Simulation summary

Task: estimate the DD-r2SCANH result for delafossite silver gallium oxide (R-3m, no. 166) (uniaxially strained by +2% along [11-20]).
Answer: calculated minimum vertical band gap 3.879 eV
Experiment gives unstrained AgGaO2 (Pna21) a band gap of 2.2 eV (powder).